U3O8(OH)2 (P-1): calculated and measured properties

### Volume
| source | value | notes |
|---|---|---|
| the RPA on the volume (on r²SCAN's orbitals) | 14.21 Å³/atom | calculated |
| DFT-r2SCAN | 14.44 Å³/atom | calculated |
| measured | 14.16 Å³/atom | diffraction |